DFT results

* γ-GaSe [R3m], sheet, 2 layers: LDA ionization potential (IP) 5.6 eV [experiment: GaSe (P-6m2): ionisation energy = 5.4 eV (ultraviolet photoemission in ultrahigh vacuum)]
* cubic In$_{2}$Ge$_{2}$O$_{7}$, neutral native O interstitial ($\mathrm{O_{i}}$), 44-atom simulation cell: vdW-DF computed max. energy gap near E$_{F}$ 1.691 eV, computed electronic gap between occupied and empty levels 1.691 eV [experiment: undoped In2Ge2O7 (C2/m): band gap = 4.43 eV]
* Pd$_{2}$TeSe$_{3}$ [P2$_{1}$, #4], neutral vacant Se site (VSe) (site 2 of 3), 24-atom cell, μ$_{i}$ = μ$_{i}$(pure element): PBEsol (remark: doubtful: it includes the strain energy of another functional's geometry) ΔE$_{f}$ 1.8 eV
* Cu$_{3}$TeS$_{3}$Cl [R3m, #160], substitutional Se impurity at the Cl site (SeCl), 1-in-4 replacement: r2SCAN substitutional energy 1.7 eV
* Ti4BNS2 [P-3m1]: WC electronic density of states near the Fermi level (within about 0.4 eV) 0.297 states/eV per atom
* β-Ga$_{2}$O$_{3}$ [C2/m, #12]: PBE computed E$_{g}$ 2.0 eV [experiment: band gap = 5.0 eV (β)]
* Ni$_{4}$MoV (1 0 0) surface [C2/m, #12], 6.3 Å thick layer: PBE average nearest-neighbour interatomic distance 2.501 Å, slab thickness between the outermost nuclei 4.109 Å, shortest interatomic distance d$_{min}$ 2.481 Å
* TiN, substitutional O impurity at the N site (ON), 1-in-16 replacement: PBE lattice parameter a 4.255 Å, average of the 6 shortest interatomic distances from the doping site 2.230 Å, change in average atomic volume 0.412 %
* SnMn$_{3}$ (0001) surface [P6$_{3}$/mmc, #194], 8.5 Å thick layer: PBE workfunction 4.2 eV
* Ge$_{4}$Si [I$\bar{4}$m2, #119], neutral vacant Ge site (VGe) (site 1 of 5), 50-atom host supercell, Si-rich regime: LDA (remark: doubtful: it includes the strain energy of another functional's geometry) ΔE$_{f}$ 3.9 eV
* TaSiC$_{2}$ [P6$_{3}$mc, #186], neutral antisite Ta on the Si sublattice (TaSi), 32-atom cell, μ$_{i}$ = μ$_{i}$(pure element): PET-MAD-S 1.6 (machine-learned potential) ΔE$_{f}$ 0.1 eV
* Co$_{2}$Fe$_{3}$ (0001) surface [R$\bar{3}$m, #166], 8.2 Å thick layer: PBE γ$_{surf}$ 2.6 J m-2
* orthorhombic ZnGeN2 [Pna21]: PBE computed E$_{g}$ 2.0 eV [experiment: band gap = 3.2 eV (powder, diffuse reflectance at room temperature)]
* Na2Re2AsP [P4mm], under +3% of biaxial strain in the (001) plane: PBE lattice parameter a 4.085 Å, lattice parameter c 7.032 Å
* Zn$_{2}$MgO$_{3}$ [Cm, #8]: PBEsol (remark: doubtful: it includes the strain energy of another functional's geometry) formation enthalpy -1.9 eV/atom
* FePdNi [Imm2], (010) surface, 8.8 Å film: BLYP magnetic moment per atom 1.3 Bohr magnetons per atom
* Mo$_{3}$CrC$_{2}$N$_{2}$ (11$\bar{2}$0) surface [P$\bar{3}$m1, #164], 7.1 Å thick layer: LDA (remark: doubtful) workfunction 4.5 eV
* InCr$_{2}$ [I4/mmm, #139]: PBEsol mean atomic volume 14 Å³/atom
* NaCl-type CdS, substitutional In impurity at the Cd site (InCd), 1-in-16 replacement: PBEsol lattice parameter a 5.412 Å, average of the 6 shortest interatomic distances from the doping site 2.672 Å, change in average atomic volume 0.354 %
* anatase HfO$_{2}$ (1 1 0) surface, 4.2 Å thick layer: PBEsol γ$_{surf}$ 2.0 J m-2
* SnSiO$_{4}$ [Cmmm, #65], neutral vacant O site (VO) (3-fold site), 24-atom simulation cell: HSE06@PBE computed max. energy gap near E$_{F}$ 3.195 eV, computed electronic gap between occupied and empty levels 3.195 eV
* LaB$_{6}$ [Pm$\bar{3}$m, #221]: PET-OMAD-S (machine-learned potential) formation enthalpy -0.4 eV/atom [experiment: formation enthalpy = -400.4 kJ/mol (298 K, solution calorimetry in Pt)]
* Bi$_{2}$Sb$_{2}$SeTe$_{5}$ [C2/m, #12], nanosheet, 1L nanosheet: r2SCAN+rVV10 ionization potential (IP) 5.2 eV
* Ge$_{4}$SnC$_{3}$ [P3m1, #156], neutral vacant Sn site (VSn), 32-atom simulation cell: AM05 (remark: doubtful) electronic density of states near the Fermi level (within about 0.4 eV) 0.215 states/eV per atom